Cd2HgBeS4 (#160) (lattice fixed to that of BeHgZn2S4) was studied in B3LYP, where its calculated lowest direct band-gap energy E_dir equals 2.320 eV.

Within r2SCAN, B2NP (#156) is found to have a calculated lowest direct band-gap energy E_dir of 1.161 eV.

When HfO2 (monoclinic, P21/c) at ambient pressure is measured, the smallest direct gap is 5.61 eV (powder, 300 K, diffuse reflectance). monoclinic HfO2 (P21/c) (at 6 GPa) was studied in DD-RSH-CAM, where its calculated lowest direct band-gap energy E_dir equals 6.953 eV.

Within HSE06, InAl5As3P3 (P3m1) (-2% biaxial strain in the (0001) plane) is found to have a calculated lowest direct band-gap energy E_dir of 1.955 eV, an elastic strain energy of 10.10 meV atom⁻¹ and an average in-plane normal stress (+ tensile, − compressive) of -3.690 GPa.

Ag2SrGeS4 (#23) was studied in MGGAC, where its calculated lowest direct band-gap energy E_dir equals 1.029 eV.

Within HSE06, GaAl2P3 (#146) is found to have a calculated lowest direct band-gap energy E_dir of 2.687 eV.

Within r²SCAN0, Cd2Zn2OTe3 (#5) is found to have a calculated lowest direct band-gap energy E_dir of 1.712 eV.

Within r²SCAN+D4, InSr3PO3 (#194) is found to have a calculated lowest direct band-gap energy E_dir of 0.425 eV.

Experiment gives unstrained CuScO2 (3-layer polytype, R-3m) an optical gap of 3.88 eV (powder, UV-vis absorption spectra). Within r2SCAN, 2H-CuScO2 (under uniaxial strain of -3% in the [1-100] direction, other dimensions fixed) is found to have a calculated lowest direct band-gap energy E_dir of 2.541 eV.

Sn3GaC3N (#6) was studied in B3PW91, where its calculated lowest direct band-gap energy E_dir equals 1.734 eV.

In the lab, ZnMoO4 (wolframite, P2/c) at ambient pressure shows a band gap of 3.22 eV. zinc molybdate (ZnMoO4) (#88) (at 4 gigapascals) was studied in GLLB-SC, where its calculated lowest direct band-gap energy E_dir equals 3.333 eV.

CdPb5S6 (#12) was studied in r²SCAN0, where its calculated lowest direct band-gap energy E_dir equals 2.274 eV.

Mg2OS (#8) was studied in HSE06, where its calculated lowest direct band-gap energy E_dir equals 3.389 eV.

Within r2SCAN, RhAgRb2F6 (#225) (lattice fixed to that of Cs2AgRhF6) is found to have a calculated lowest direct band-gap energy E_dir of 1.952 eV.

In the lab, Ga0.4Al0.6N (alloy, wurtzite, P63mc) shows a band gap of 4.72 eV (film, 295 K, optical transmission). Within revPBE0, ordered Ga0.4Al0.6N (#160) is found to have a calculated lowest direct band-gap energy E_dir of 4.961 eV.

Pt2SnS2Se4 (#8) was studied in HSE06+D3(BJ), where its calculated lowest direct band-gap energy E_dir equals 1.618 eV.

ordered MgS0.5Se0.5 (#166) (at 2.5 gigapascals) was studied in HSE06, where its calculated lowest direct band-gap energy E_dir equals 3.807 eV.

Zn3HgCd2Te6 (#156) was studied in PBEsol0, where its calculated lowest direct band-gap energy E_dir equals 1.792 eV.

Within HSE06+D3(BJ), silicon diselenide (SiSe2) (#21) is found to have a calculated lowest direct band-gap energy E_dir of 1.923 eV.

When Cs2ZrBr6 (Fm-3m) is measured, the optical gap is 3.76 eV (nanostructure, UV-visible absorption onset). Within HSE06, vacancy-ordered double perovskite Cs2ZrBr6 (Fm-3m) is found to have a calculated lowest direct band-gap energy E_dir of 4.046 eV.

ordered AlP0.75As0.25 (#115) (+1% biaxial strain parallel to (001)) was studied in HSE06, where its calculated lowest direct band-gap energy E_dir equals 2.131 eV, its elastic strain energy equals 1.682 meV atom⁻¹ and its average in-plane normal stress (+ tensile, − compressive) equals 1.305 GPa.

Bi3SbS3Te3 (Pm) was studied in PBEsol0, where its calculated lowest direct band-gap energy E_dir equals 1.348 eV.

Within HSE06, CuRbCs4O2Te (#123) is found to have a calculated lowest direct band-gap energy E_dir of 1.966 eV.

Experiment gives unstrained MgO (Fm-3m) a band gap of 7.6 eV. Within CAM-B3LYP, MgO (Fm-3m) (+2% uniaxial strain along [001], other dimensions held) is found to have a calculated lowest direct band-gap energy E_dir of 9.704 eV.